Simulation summary

We ran DD-PBE0 on triclinic C20H17ClN2O4 in P1, triclinic (at 3 GPa) and found that its computed direct band gap is 5.028 eV.
We ran HISS on tetragonal CTe2 in P41212, tetragonal (at 2 GPa) and found that its computed direct band gap is 1.144 eV.
When monoclinic GeH4 in C2/c, monoclinic (at 2 GPa) is calculated with r²SCAN-L, the computed direct band gap is 5.887 eV.
When tetragonal P3Cl14Br in I4/m, tetragonal (-3% uniaxial strain along [110]) is calculated with HSE12s, the computed direct band gap is 2.924 eV.
We ran HSE06+D3(BJ) on C8H8O2Te2 in P-1 and found that its computed direct band gap is 1.039 eV.
We ran HSE on Sc2Ga4AlInO12 in C2 (-2% uniaxial strain along [100]) and found that its computed direct band gap is 4.551 eV.
We ran HSE on PbGe2Si5 in Pmm2 (+1.2% uniaxial strain along [001]) and found that its computed direct band gap is 0.771 eV.
We ran rSCAN on trigonal TlPbSbBr6 in P312, trigonal and found that its computed direct band gap is 2.467 eV.
We ran HSE on rhombohedral CsLaO2 in R-3m, rhombohedral and found that its computed direct band gap is 3.912 eV.
When monoclinic C7H4I2Se in P21/m, monoclinic is calculated with MS-PBEl, the computed direct band gap is 0.972 eV.
We ran WC on SrAg2GeS4 in Pmn21 and found that its computed direct band gap is 1.605 eV.
When monoclinic CH6N4O4 in P21/c, monoclinic (at 8 GPa) is calculated with HSE06+D3, the computed direct band gap is 3.145 eV.
When orthorhombic C2N2Se3 in Pnma, orthorhombic is calculated with PBE0, the computed direct band gap is 3.688 eV.
When monoclinic Ca2SiTe4 in P21/m, monoclinic is calculated with TM, the computed direct band gap is 0.740 eV.
We ran DFT-LDA on orthorhombic ordered Cd0.5Zn0.5Te in Pna21, orthorhombic and found that its computed direct band gap is 0.778 eV.
When tetragonal Ba2ZrSnO6 in P4/mmm, tetragonal is calculated with r²SCAN, the computed direct band gap is 3.264 eV. As measured, BaZr0.5Sn0.5O3 (alloy, Pm-3m) has a band gap of 4.2 eV (UV-vis diffuse reflectance at room temperature).
We ran HSE12 on c-HfO2 and found that its computed direct band gap is 5.926 eV. When HfO2 (monoclinic, P21/c) is measured, the smallest direct gap is 5.61 eV (powder, 300 K, diffuse reflectance).
We ran GGA-PBEsol on tetragonal BaCuTeF in P4/nmm, tetragonal and found that its computed direct band gap is 0.857 eV. Experimentally, BaCuTeF (P4/nmm) has a band gap of 2.3 eV.
We ran HSE on monoclinic CdGa4O7 in C2/c, monoclinic and found that its computed direct band gap is 3.771 eV.
We ran HSE12s on orthorhombic AgC2N3 in Pnma, orthorhombic (+1.2% biaxial strain in the (100) plane) and found that its computed direct band gap is 5.280 eV.
We ran GGA-PBEsol on ScKSnS4 in Imma (remark: doubtful: the gap is so narrow that the bands may be crossed or inverted) and found that its computed direct band gap is 0.208 eV.
We ran HSE on tetragonal BeCu2HfTe4 in I-4, tetragonal and found that its computed direct band gap is 2.080 eV.
We ran HSE on rhombohedral Ga3Al4P6As in R3m, rhombohedral (+3.6% biaxial strain in the (0001) plane) and found that its computed direct band gap is 1.998 eV, its strain energy per atom is 27.92 meV per atom and its average in-plane normal stress (+ tensile, − compressive) is 6.174 GPa.
We ran PBEsol+D3(BJ) on C2H6Hg2O6Te2 in C2/c (at 6 GPa) and found that its computed direct band gap is 1.777 eV.